crystal; space group; case; functional; remark; result; lab value
delafossite copper(I) aluminate; #166; -; TPSS; doubtful; hole mass (harmonic mean over directions) 1.993 m_e; hole mass = 0.9 m_e (delafossite 3R, single crystal, in the basal plane, 300 K, ARPES)
potassium telluride; #225; (001) plane strained biaxially by -2%; GGA-PBEsol; doubtful; hole mass (harmonic mean over directions) 4.845 m_e; -
zinc-blende AlP; F-43m; +1.5% biaxial strain in the (001) plane; TPSS; -; "hole mass (harmonic mean over directions) 0.355 m_e; energy relative to the unstrained cell 3.556 meV/atom; mean in-plane stress, positive in tension 1.877 GPa"; -
sphalerite (zinc(II) sulfide); -; (001) plane strained biaxially by +1.5%; TPSS; -; "hole mass (harmonic mean over directions) 0.408 m_e; energy relative to the unstrained cell 0.510 meV/atom; mean in-plane stress, positive in tension 1.208 GPa"; unstrained ZnS (zincblende, F-43m): hole mass = 0.59 m_e (300 K)
NaCl-type strontium sulphide; -; -0.5% uniaxial deformation along [001]; PW91; -; hole mass (harmonic mean over directions) 0.520 m_e; -
NaBiSe2; #166; -; GGA-PBEsol; doubtful; hole mass (harmonic mean over directions) 0.674 m_e; -
Na4IF3; Pm-3m; -; r²SCAN; -; hole mass (harmonic mean over directions) 1.462 m_e; -
HfNiGe; #216; -; GGA-PBE; -; "hole mass (harmonic mean over directions) 0.501 m_e; shear modulus (Hill average) 81.77 GPa; Young's modulus (Hill average) 206.0 GPa; elastic constant C11 245.9 GPa; elastic constant C12 91.35 GPa"; -